First-principles data

We ran r²SCAN0 on NaAu2AlF6 in R-3 and found that its atomic volume is 12.6 Å³/atom. We ran SevenNet-l3i5 (machine-learned potential) on Au3Mo2Mg in P4/mmm and found that its atomic volume is 17.2 Å³/atom. When WRh in Pmma (-1.2% biaxial strain in the (010) plane) is calculated with r2SCAN, the atomic volume is 14.4 Å³/atom. When CdNa3H5 in I4/mcm is calculated with PBEsol, the atomic volume is 13.5 Å³/atom. When Ga4PSb3 in Cm (biaxial ε_∥ = -1.6%, (001) plane) is calculated with CHGNet 0.3.0 (machine-learned potential), the atomic volume is 26.8 Å³/atom. When AuRb2Br3Cl in Amm2 is calculated with MACE-MPA-0 (machine-learned potential), the atomic volume is 39.3 Å³/atom. When GaInS2 in Pmn21 (ε_[010] = -1.6%, uniaxial) is calculated with PBEsol (remark: doubtful: it relaxed to a cell whose proportions differ from the given one's by over 8%), the atomic volume is 21.3 Å³/atom. We ran HSE06 on CaSnO3 in Imma and found that its atomic volume is 12.5 Å³/atom. Experiment gives CaSnO3 (Pm-3m) a volume of 10.97 Å³/atom (diffraction). When titanium mononitride (TiN) in P-6m2 is calculated with HSE06, the atomic volume is 9.7 Å³/atom. Measurements on TiN (Fm-3m) find a volume of 9.51 Å³/atom (diffraction). When HgNi in Pm-3m (-2.25% biaxial strain in the (001) plane) is calculated with rev-vdW-DF2, the atomic volume is 15.3 Å³/atom. Experimentally, unstrained HgNi (P4/mmm) has a volume of 13.98 Å³/atom (diffraction). We ran HSE06 on Zn4CdSSe4 in I-4m2 and found that its atomic volume is 23.5 Å³/atom. We ran SCAN+rVV10 on Mg2NaCsAsP in Imm2 and found that its atomic volume is 27.5 Å³/atom. When InMgZr2 in Cmmm is calculated with MS0, the atomic volume is 21.8 Å³/atom. We ran PBEsol on Al4Sc5Y in P4/mmm and found that its atomic volume is 20.5 Å³/atom. We ran r²SCAN+SOC on CdHf5 in P4/mmm (ε_[100] = +2%, uniaxial) and found that its atomic volume is 22.1 Å³/atom. When tantalum diphosphide (TaP2) in Immm is calculated with r²SCAN+rVV10, the atomic volume is 16.0 Å³/atom. When CdPb2Se3 in P-3m1 is calculated with PET-OMAD-S (machine-learned potential), the atomic volume is 26.2 Å³/atom. When ZnCd3Se3Te in Pm is calculated with Stillinger-Weber (force field), the atomic volume is 27.9 Å³/atom. We ran PBEsol on Mo2Zr2C3Si in Imm2 and found that its atomic volume is 12.8 Å³/atom. We ran HSE06 on AuLiH2 in R-3m (ε_[11-20] = -3%, uniaxial) and found that its atomic volume is 10.6 Å³/atom. When CdMgSe2 in R3m is calculated with GAM, the atomic volume is 29.4 Å³/atom. We ran PBEsol on InZnAsSe in R3m and found that its atomic volume is 25.4 Å³/atom. We ran PBEsol on Al2Ag2La in I4/mmm (ε_[110] = +2%, uniaxial) and found that its atomic volume is 21.0 Å³/atom. We ran SevenNet-0 (machine-learned potential) on CdZnSr2C4N8 in Amm2 and found that its atomic volume is 15.9 Å³/atom.